Computed values

compound & symmetry & system & theory & remark & magnetization M [μB per atom] & measured \\
\hline
MnFe$_9$CoPt & I4/mmm & I4/mmm order with 0% unlike pairs & DFT (PBEsol) & - & 2.1 & - \\
CrNi$_3$As$_2$ & Ibam & on the lattice of CrPd3As2 & DFT (r2SCAN) & - & 0.7 & - \\
Co$_2$PdNi$_4$ & I4mm & - & rMS-RPBEl & - & 1.0 & - \\
PuSi & Pnma & - & hybrid DFT (HSE06) & - & 2.9 & saturation moment per atom = 0.165 μB (saturation magnetisation) \\
Sc$_2$Ni$_9$Ga & P4/mmm & +1.2% biaxial strain in the (001) plane & DFT (r2SCAN) & - & 0.2 & - \\
Ti2FePd9 & P4/mmm & - & DFT (r2SCAN) & - & 0.4 & - \\
Ta$_2$WFe & P4/mmm & spins ferromagnetic & BLYP+SOC & - & 0.1 & - \\
FeMn2Si2 & Immm & on the lattice of FeTi2Si2 & vdW-DF-cx & - & 1.4 & - \\
YFe2Ge2 & I4/mmm & on the lattice of YPt2Ge2 & r2SCAN+rVV10 & - & 1.1 & - \\
Zr$_4$CrN$_5$ & R-3m & - & rev-vdW-DF2 & - & 0.2 & - \\
LiEuGe$_2$ & Pnma & - & PBE+U & - & 0.0 & - \\
UIn & P4/mmm & - & optB88-vdW & doubtful & 0.8 & - \\
plutonium(III) oxysulfide (Pu$_2$O$_2$S) & P-3m1 & +1.6% uniaxial strain along [0001] & PBEsol+U+SOC & - & 1.9 & - \\
PbCrF$_6$ & Fm-3m & - & HSE12s & - & 0.2 & - \\
CoAg7 & Fm-3m & - & HSE12 & not the ground state; doubtful & 0.3 & - \\
U2CoPtSn & Pmc21 & - & DFT (PBEsol) & - & 0.5 & - \\